DFT results

DFT (LDA) gives Li5Mg3 (Cmmm) a volume of 19.0 Å³ per atom.
WC gives YTl (R-3m) a volume of 26.4 Å³ per atom. In experiments on YTl (Pm-3m), the volume is 26.39 Å³/atom (diffraction).
DFT-PBEsol predicts that TaWMoRu (F-43m) has a volume of 15.4 Å³ per atom.
PET-OMat-S (machine-learned potential) gives rock-salt NbC (Fm-3m) (+1.6% biaxial strain in the (111) plane) a volume of 11.6 Å³ per atom. Experiment gives unstrained NbC (Fm-3m) a volume of 11.16 Å³/atom (diffraction).
DFT-PBEsol gives B1 lithium fluoride (uniaxial [001] strain of +1.5%) a volume of 8.1 Å³ per atom. As measured, unstrained LiF (Fm-3m) has a volume of 8.17 Å³/atom (diffraction).
DFT-PBE predicts that phi-AgIn2 (I4/mcm) has a volume of 23.6 Å³ per atom. Experimentally, AgIn2 (I4/mcm) has a volume of 22.17 Å³/atom (diffraction).
DFT-r2SCAN gives TiTaVAl5 (P4/mmm) a volume of 15.5 Å³ per atom.
PBE+D3 predicts that alpha-quartz silicon(IV) oxide has a volume of 12.1 Å³ per atom. When it is measured, the volume is 12.56 Å³/atom (diffraction).
DFT-PBE gives zinc-blende gallium monophosphide a volume of 21.3 Å³ per atom. As measured, it has a volume of 20.24 Å³/atom (diffraction).
CHGNet 0.3.0+D3(BJ) (machine-learned potential) gives lithium iodide (LiI) (Fm-3m) a volume of 24.8 Å³ per atom. As measured, it has a volume of 27.00 Å³/atom (diffraction).
DFT-PBE predicts that GaBAs2 (P-4m2) (uniaxial [110] strain of -3.6%) has a volume of 18.3 Å³ per atom.
DFT (LDA) predicts that Nb3Al5 (P4/mmm) has a volume of 15.7 Å³ per atom.
DFT-PBEsol predicts that Cs2TeI6 (Fm-3m) (at 1.5 GPa) has a volume of 39.7 Å³ per atom.
SevenNet-l3i5 (machine-learned potential) gives GeSiC2 (R3m) (-2.4% biaxial strain in the (11-20) plane) a volume of 11.6 Å³ per atom.
Stillinger-Weber (force field) predicts that Cd2ZnS3 (Imm2) has a volume of 23.0 Å³ per atom.
DFT-r2SCAN predicts that WSiC2 (P3m1) has a volume of 11.6 Å³ per atom.